MACE-MPA-0 (machine-learned potential) run on Li6PO5Br [F-43m, No. 216] finished: Hill-averaged shear modulus GH = 33.56 GPa, E_VRH = 85.77 GPa, elastic stiffness coefficient c11 = 108.2 GPa, elastic stiffness coefficient c12 = 42.40 GPa, elastic stiffness coefficient c44 = 34.02 GPa, Hill-averaged Poisson ratio = 0.278
B1WC run on C3S2 [Cmce, No. 64] finished: calculated band gap = 2.7 eV
PBEsol run on RuCo2CuRh2Al6 [Pmm2, No. 25] finished: volume = 13 Å3/atom
PBEsol run on MgPbS2 [Pmc21] finished: low-frequency dielectric constant = 16
rev-vdW-DF2 run on As2Sb2S3Te3 [P2/m] finished: volume = 26 Å3/atom
r2SCAN run on Pd7PbP2 [I4/mmm], -1.2% biaxial strain in the (001) plane finished: elastic strain energy = 4.092 meV per atom, mean in-plane stress σ∥ (positive = tensile) = -3.368 GPa
rVV10 run on Er2CCl2 [P-3m1] finished: largest single-site spin moment (m_max) = 2.832 μB
HSE06+D3 run on CTe2 [Cmce, No. 64] finished: calculated band gap = 1.5 eV
r2SCAN run on brookite TiO2 [Pbca, No. 61], +0.75% strain applied along the [100] axis finished: lattice constant a = 5.188 Å, cell parameter along the b axis = 9.165 Å, c-axis lattice parameter = 5.449 Å, density ρ = 4.095 g/cm3, mean NN distance = 1.892 Å, d_min(O–first shell) = 1.873 Å [experimental value: TiO2 (Pbca): a = 5.138 Å (single crystal, 298 K, single-crystal X-ray diffraction, on the paper's own axes); unstrained TiO2 (brookite, Pbca): density = 4.17 g/cm³ (theoretical density)]
HSE06 run on IrCo6Ni5 [Cmmm], +3% uniaxial strain along [001] finished: density of states within about 0.4 eV of the Fermi energy = 0.411 states/eV per atom, spin polarisation of the electronic states near the Fermi level = -43.74 %, largest single-site spin moment (m_max) = 2.193 μB
PBEsol run on HfIrSb [P4_2/mmc, No. 131] finished: density of states within about 0.4 eV of the Fermi energy = 0.555 states/eV per atom, energy relative to the F-43m ordering = 353.8 meV per atom
r2SCAN run on ErLa2O4Cl [P4/mmm] (remark: not the ground state) finished: largest single-site spin moment (m_max) = 2.880 μB
PBEsol run on Cs2FeBrF6 [I4/mmm], +2.4% uniaxial strain along [110] finished: net magnetization = 0.5 μB per atom
HSE06 run on Ca2MgPt4Ge3 [P-4m2, No. 115], (110) in-plane biaxial strain of -1% finished: calculated band gap = 0.0 eV
LDA run on TaCo3 [P6_3/mmc, No. 194] (remark: doubtful: it includes the strain energy of another functional's geometry) finished: E_f = -0.3 eV/atom
r2SCAN run on L12 Fe3Pt [Pm-3m, No. 221], +3% strain applied along the [110] axis (remark: doubtful) finished: elastic strain energy = -17.17 meV per atom
PBEsol run on NaCu2VSe4 [P-42m] (remark: doubtful) finished: hole effective mass mh* harmonically averaged over directions = 0.650 m_e
PBEsol run on TiNb2TaSi4 [Pmm2, No. 25] (remark: doubtful) finished: density of states within about 0.2 eV of the Fermi energy = 0.436 states/eV per atom
optB88-vdW run on KTaSe2 [P6_3/mmc, No. 194] finished: compression modulus = 64 GPa
HISS run on Ni3Cu [Pmmn, No. 59] (remark: doubtful) finished: volume = 12 Å3/atom
evGW0@r2SCAN run on SnSi4O9 [C2, No. 5], external pressure of 4.5 GPa finished: calculated band gap = 5.5 eV
r2SCAN run on AgZn5 [Cmmm, No. 65], -2.25% strain applied along the [010] axis finished: d_max from Zn to its first coordination shell = 2.782 Å, average strain perpendicular to the loading direction = 0.959 %
SevenNet-l3i5+D3(BJ) (machine-learned potential) run on Mg4SnSiO8 [P3m1, No. 156] finished: volume = 11 Å3/atom
SevenNet-l3i5 (machine-learned potential) run on Tl4Se5Te [I4/m, No. 87] (remark: without LO-TO splitting) finished: highest Γ-point phonon frequency = 134 cm⁻¹
v2-sregTM run on GaCoF6 [R-3], +1.5% uniaxial strain along [0001], other dimensions held (remark: doubtful: the run may have ended in a false, metastable or unconverged electronic or spin state) finished: density of states within about 0.2 eV of the Fermi energy = 0.640 states/eV per atom
WC run on Sr6TaO8 [Fm-3m, No. 225] finished: density of states within about 0.4 eV of the Fermi energy = 0.304 states/eV per atom
PET-OMat-S (machine-learned potential) run on Sr2LiAgIn4Si2 [Amm2] finished: E_f = -0.3 eV/atom
HSEsol run on PtNi3Cu2 [P-3m1, No. 164] finished: calculated band gap = 0.0 eV
TASK run on VNbO5 [P4/nmm, No. 129] finished: E_onset (α = 10 μm⁻¹) = 3.462 eV, R(589 nm) = 15.48 %, optical constant n at 589 nm = 2.297, k at 589 nm = 0.000, optical constant n at 193 nm = 2.134, k at 193 nm = 1.277
HSEsol run on Mn6GaGe [P4/mmm, No. 123], (100) in-plane biaxial strain of -2% (remark: doubtful) finished: volume = 15 Å3/atom
PBEsol+SOC run on GdPdGa [P-62m] finished: net magnetization = 2.4 μB per atom
MACE-MPA-0 (machine-learned potential) run on PdZn [Pmmn, No. 59] finished: volume = 15 Å3/atom [experimental value: PdZn (P4/mmm): volume = 14.06 Å³/atom (diffraction)]